[GFN1-xTB (tight binding)] rock-salt vanadium(III) nitride (Fm-3m, no. 225): G_VRH = 44.22 GPa, VRH-averaged elastic modulus E = 121.7 GPa, second-order elastic constant C11 = 214.7 GPa, second-order elastic constant C12 = 137.4 GPa, second-order elastic constant C44 = 48.39 GPa, Poisson's ratio ν_H in the Hill approximation = 0.376 [observed: shear modulus 142 GPa (NaCl type), Young's modulus 357 GPa (NaCl type); VN (Fm-3m): C12 135 GPa (film, line-focus acoustic microscopy), C44 133 GPa (film, line-focus acoustic microscopy), Poisson's ratio 0.256 (film, VRH average of measured elastic constants); VN (cubic, Fm-3m): C11 537 GPa (epitaxial single-crystal film on MgO(001), 2.6 um thick, SAW velocity directional variation)]
[PBEsol] MgCd2ZnTe4 (Pm, no. 6), under an applied pressure of 3 GPa: electron effective mass m* = 0.10 m0
[r2SCAN] TiNbCN (R3m, no. 160): DOS within ~0.2 eV of E_F = 0.336 states/eV per atom, average Fermi velocity = 6.454 10⁵ m/s
[MACE-MPA-0 (machine-learned potential)] Hf3Zr2N5 (I4/mmm, no. 139): ΔH_f = -1.79 eV per atom
[MACE-MPA-0 (machine-learned potential)] CsCl-type ruthenium monosilicide (Pm-3m, no. 221), under an applied pressure of 4.5 GPa: enthalpy difference with respect to the P213 structure = 1.40 meV atom⁻¹
[PBE] NdGa (Cmcm), +1% biaxial strain in the (010) plane: average volume per atom = 27.2 Å^3/atom [observed: unstrained NdGa (Cmcm): volume 26.04 Å³/atom (diffraction)]
[PBE+D3(BJ)] W2S3Se (Pmm2), +1% uniaxial strain along [001]: strain energy E_s = 1.245 meV atom⁻¹, uniaxial stress (tension positive) = 2.192 GPa
[PBEsol] Pt2AuAg (P2/m, no. 10), +3.6% [010]/[001] shear strain: average nearest-neighbor distance = 2.775 Å, shortest Au–X distance (X in the first shell) = 2.775 Å, maximum distance from Au to its first-shell neighbors = 2.885 Å